At the DFT-PBE level, a Sn substitutional on Nb in lithium tantalum niobium oxide Li2TaNbO6 (space group R3, rhombohedral) (1 out of 4) shows a net spin moment of the cell of 1 μB and a largest spin moment on one atom of 0.176 μB.
According to DFT-PBEsol, the (11-20) CaMgGe2Si2 surface (space group R3m, rhombohedral) (5.8 Å slab) has a density of states within about 0.2 eV of the Fermi level of 0.532 states/eV per atom.
At the DFT-r2SCAN level, neutral interstitial Sc in scandium aluminum nitride ScAlN2 (space group P3m1, trigonal) (vs. pure elements, 36 atoms/cell) (remark: doubtful: it includes the strain energy of another functional's geometry) shows a formation energy of 6.18 eV.
According to MACE-MPA-0 (machine-learned potential), the (0001) surface plane of CaMg2Bi2 intermetallic (space group P-3m1, trigonal) (7.6 Å slab) has a surface energy of 0.47 J/m2.
At the DFT-PBEsol level, the (110) L21 NbFe2Al surface (10.5 Å slab) (remark: doubtful: it includes the strain energy of another functional's geometry) shows a surface energy of 2.92 J/m2.
According to optB88-vdW, a Te substitutional on Se (site 3 of 3) in W2SSe3 (space group P-6m2, hexagonal) (1 out of 18) (remark: doubtful: it includes the strain energy of another functional's geometry) has a substitution energy of 1.01 eV.
At the DFT-r2SCAN level, a Zr substitutional on Hf in HfSiO4 (space group Cmmm, orthorhombic) (1 out of 4) shows a lattice constant a of 6.320 Å, a lattice constant b of 6.514 Å, a lattice constant c of 2.954 Å, a mean distance from the doped site to its 6 nearest neighbours of 2.070 Å and a change in volume per atom of 0.574 %.
According to PET-OMat-S (machine-learned potential), the vanadium tantalum niobium oxide V2TaNbO8 (space group Imm2, orthorhombic) has a bulk modulus of 201 GPa.
Experimentally, Au (P63/mmc) has a volume of 17.77 Å³/atom (diffraction). At the DFT-PBE level, hcp Au (space group P63/mmc) shows a volume of 18.0 Å³/atom.
At the PBEsol+D3(BJ) level, a neutral B antisite on the Al site (site 2 of 2) in AlBN2 (space group P3m1, trigonal) (32-atom supercell, -2% in-plane biaxial strain, (0001)-oriented in the ordered crystal's frame, pure-element reservoirs) shows a formation energy of -0.45 eV.
At the DFT (LDA) level, a (001) slab of titanium silicide TiSi (~10 Å thick) shows a computed band gap of 0.00 eV.
According to DFT-r2SCAN, a neutral C vacancy in Y3C2I (space group P-3m1, trigonal) (24 atoms per supercell) has a mean outward shift of the defect site's first shell of neighbours of 0.103 Å and a largest shift of a host atom of 0.106 Å.
In experiments on MoTe2 (P21/m), a = 6.328, b = 3.475, c = 13.861 Å (1T' monoclinic, single crystal, synchrotron XRD, on the paper's own axes) and the density is 7.67 g/cm³ (β, monoclinic). At the PBE+D3(BJ) level, 1T'-MoTe2 shows a lattice constant a of 6.337 Å, a lattice constant b of 3.469 Å, a lattice constant c of 13.27 Å, a density of 8.018 g/cm³, a mean distance to the nearest neighbour of 2.729 Å and a β of the conventional cell of 94.06 °.
According to PBE+D3(BJ), a Bi substitutional on Te in WMoS3Te (space group P3m1, trigonal) (1 out of 4) has a computed widest gap near the Fermi level of 0.294 eV and a computed gap between filled and empty levels of 0.000 eV.
At the PET-OMat-S (machine-learned potential) level, Ga2AlNP2 (space group Imm2, orthorhombic) shows a lowest optical phonon at the zone centre (negative if imaginary) of 94.66 cm⁻¹.
At the WC level, the (001) surface of HoBi (space group Fm-3m) (6.3 Å film) shows a magnetic moment of 1.88 μB/atom.
At the DFT-PBEsol level, Sn2Si6GeC7 (space group Imm2, orthorhombic) (remark: doubtful: it includes the strain energy of another functional's geometry) shows a formation energy of 0.48 eV/atom.
As measured, TiN (Fm-3m) has a volume of 9.49 Å³/atom (diffraction). At the MEAM (force field) level, rock-salt TiN (space group Fm-3m) shows a volume of 9.5 Å³/atom.
At the DFT-PBE level, TaAsO5 (space group Pnma) shows a lattice constant a of 11.80 Å, a lattice constant b of 5.569 Å, a lattice constant c of 6.952 Å, a density of 4.885 g/cm³, a mean distance to the nearest neighbour of 1.760 Å and a mean distance from Ta to its 6 nearest neighbours of 1.981 Å.
At the PBE+D3(BJ) level, the (100) surface of Ag3PS4 (space group Pmn21) (3.8 Å film) shows an electron affinity of 3.63 eV.
According to WC, the (100) LaSi2NbO8 surface (space group I-4m2, tetragonal) (6.9 Å slab) has a computed band gap of 2.41 eV.
According to DFT-HSE06, a neutral Li vacancy (site 3 of 5) in Li5PCl2 (space group P2/m, monoclinic) (32 atoms per supercell) (remark: doubtful) has a net spin moment of the cell of 1 μB.
At the DFT-r2SCAN level, the (11-20) surface of CdHgTe2 (space group P3m1) (9.2 Å film) shows an electron affinity of 3.89 eV.
At the HSEsol level, Cd2SeTe (space group Pmn2_1, orthorhombic) shows a computed widest gap near the Fermi level of 1.070 eV and a computed gap between filled and empty levels of 1.070 eV.
At the DFT-PBE level, a neutral B antisite on the P site in BAlPSb (space group Pmm2, orthorhombic) (32 atoms per supercell) shows a density of states within about 0.4 eV of the Fermi level of 0.159 states/eV per atom.
At the DFT-r2SCAN level, a Sb substitutional on Cu (3-fold site) in hexagonal CuS (dopant: Sb, 16.7%) (remark: doubtful: the cell's symmetry or starting geometry may have kept it from a lower structure) shows a lattice constant a of 4.060 Å, a lattice constant c of 16.21 Å, a mean distance from the doped site to its 3 nearest neighbours of 2.344 Å and a change in volume per atom of 14.84 %.
According to SevenNet-l3i5 (machine-learned potential), SnSiC2 (space group Cm) has a highest zone-centre vibration of the computed cell of 757.1 cm⁻¹ and an energy of mixing from SiC and SnC in the P63mc structure of 90.75 meV/atom.
At the DFT-PBE level, the (100) surface plane of strontium iodide SrI2 (space group Pnma, orthorhombic) (18.9 Å slab) shows a surface energy of 0.07 J/m2.
According to DFT-PBEsol, the (110) surface plane of yttrium vanadium silicide YVSi2 (space group Pmc2_1, orthorhombic) (9.2 Å slab) (remark: doubtful: it includes the strain energy of another functional's geometry) has a surface energy of 1.29 J/m2.
When GeSe (Pnma) is measured, the electron affinity is 4.27 eV (ionisation energy less the band gap). At the rev-vdW-DF2 level, a 2D sheet of α-GeSe (2-layer slab) shows an electron affinity of 3.72 eV.
According to r2SCAN+D3(BJ)-ATM, Mg4SnSiO8 (space group F-43m, cubic) has a formation energy of -2.76 eV/atom.
According to PET-OMat-S (machine-learned potential), a neutral Al vacancy (site 2 of 2) in defect chalcopyrite CdAl2Te4 (vs. pure elements, 35 atoms/cell) has a formation energy of 3.24 eV.